{"formula": "monoclinic Ga2Zn3GeO8", "sg": "Cm", "xc": "SevenNet-0 (machine-learned potential)", "shear modulus (Hill average) [GPa]": 47.89, "Young's modulus (Hill average) [GPa]": 130.5, "highest zone-centre vibration of the computed cell [cm⁻¹]": 673.4, "Poisson's ratio (Hill average)": 0.363, "longitudinal speed of sound in a polycrystal [km/s]": 6.246, "transverse speed of sound in a polycrystal [km/s]": 2.898}
{"formula": "hexagonal Mo3TaS8", "sg": "P-6m2", "case": "Mo-site Re (ReMo) (site 1 of 2), 1 in 9", "xc": "PBE", "density of states within about 0.4 eV of the Fermi level [states/eV per atom]": 0.293}
{"formula": "β-indium(II) selenide", "sg": "P6_3/mmc", "case": "isolated sheet, 1 layer", "xc": "HSE06+D3(BJ)-ATM", "theoretical smallest direct gap [eV]": 2.538, "lab value": "bulk InSe (P63/mmc): band gap = 1.28 eV"}
{"formula": "4H-SnS2", "sg": "P63mc", "case": "sheet, 2 layers", "xc": "HSE06@PBE", "theoretical band gap [eV]": 2.23, "lab value": "bulk SnS2 (4-layer polytype, P63mc): band gap = 2.22 eV (optical absorption)"}
{"formula": "chalcopyrite magnesium silicon arsenide", "case": "(1 1 0) slab, 6.3 Å film", "xc": "PBE", "electron affinity [eV]": 4.66}
{"formula": "trigonal SiSSe", "sg": "P3m1", "case": "isolated sheet, 3 layers", "xc": "optB88-vdW", "cleavage energy [J/m²]": 0.37}
{"formula": "rutile titanium(IV) oxide", "sg": "P4_2/mnm", "case": "neutral vacant O site (VO), 24-atom cell", "xc": "PBE", "remark": "doubtful: the moment doesn't fit the electron count, so bands are partly filled on this k-mesh", "net spin moment of the cell [μB]": 1.621, "largest spin moment on one atom [μB]": 0.278}
{"formula": "Zn3SSe2", "sg": "P3m1", "case": "(11-20) surface, 6.0 Å film", "xc": "PBE", "surface energy [J/m²]": 0.36}
{"formula": "monoclinic MoCrO6", "sg": "P2_1/m", "xc": "rev-vdW-DF2", "energy of formation [eV per atom]": -1.87}
{"formula": "tetragonal Ba2CaWO6 (barium calcium tungsten oxide)", "sg": "I4/m", "case": "neutral vacant Ba site (VBa), 30-atom cell", "xc": "LDA", "net spin moment of the cell [μB]": 2, "largest spin moment on one atom [μB]": 0.411}
{"formula": "rhombohedral InSc3N4", "sg": "R-3m", "case": "neutral vacant N site (VN) (next to 3 In and 3 Sc), 32-atom cell, from the pure elements", "xc": "RPBE", "remark": "doubtful: it includes the strain energy of another functional's geometry", "defect formation energy [eV]": 1.49}
{"formula": "hexagonal PtIr3Cu6", "sg": "P-6m2", "xc": "PBEsol", "density of states within about 0.4 eV of the Fermi level [states/eV per atom]": 0.869}
{"formula": "PtTe", "sg": "R-3m", "case": "(10-11) surface, 10.1 Å film", "xc": "PBEsol", "mean distance to the nearest neighbour [Å]": 2.570, "distance between the film's outermost nuclei [Å]": 10.61, "shortest distance between two atoms [Å]": 2.561}
{"formula": "CsKH6SnO6", "sg": "R3", "xc": "PBE", "mean electronic relative permittivity": 2.744, "long-wavelength refractive index (mean over directions)": 1.657, "birefringence (extraordinary less ordinary index)": 0.027}
{"formula": "GeWTe3", "case": "isolated sheet", "xc": "PET-OMat-S (machine-learned potential)", "energy of formation [eV per atom]": 0.18}
{"formula": "orthorhombic ZrHf3CN", "sg": "Amm2", "case": "(0 1 0) slab, 3.8 Å film", "xc": "PBE", "work function [eV]": 3.14}
{"formula": "orthorhombic SiCO4", "sg": "C222_1", "xc": "PBE", "volume [Å³ per atom]": 10.6}
{"formula": "Ge (germanium)", "case": "neutral H interstitial defect (H_i), 32-atom cell, from the pure elements", "xc": "LDA", "remark": "doubtful: it includes the strain energy of another functional's geometry", "defect formation energy [eV]": 0.95}
{"formula": "trigonal MoWS4", "sg": "P-3m1", "case": "W-site Cr (CrW), 1 in 6", "xc": "PBE0", "remark": "doubtful", "theoretical widest gap near the Fermi level [eV]": 1.550, "theoretical gap between filled and empty levels [eV]": 1.550, "lab value": "undoped MoWS4 (alloy, P63/mmc): band gap = 1.4 eV (photoluminescence at ambient conditions)"}
{"formula": "rock-salt MgS", "sg": "Fm-3m", "case": "(001) surface, 15.7 Å film", "xc": "PW91", "electron affinity [eV]": 2.75}
{"formula": "orthorhombic AlInSc2N4", "sg": "Pmm2", "xc": "r²SCAN", "lattice constant a [Å]": 3.147, "lattice constant b [Å]": 4.496, "lattice constant c [Å]": 6.255}
{"formula": "rhombohedral YLaGa2O6", "sg": "R32", "xc": "HSE06", "remark": "doubtful: it includes the strain energy of another functional's geometry", "energy of mixing from GaLaO3 and GaYO3 in the R-3c structure [meV/atom]": 11.20}
{"formula": "orthorhombic Ga2ZrSc", "sg": "Pmmm", "case": "(1 1 0) slab, 9.6 Å film", "xc": "PBEsol", "surface energy [J/m²]": 1.43}
{"formula": "RbCdHg3As3", "sg": "Pmm2", "xc": "PBE", "energy of formation [eV per atom]": -0.04}